NaBi(IO3)4 (Cc): theory against experiment

Volume: calculated: r²SCAN+rVV10 15.3 Å³/atom | measured: 15.65 Å³/atom (273 K, diffraction)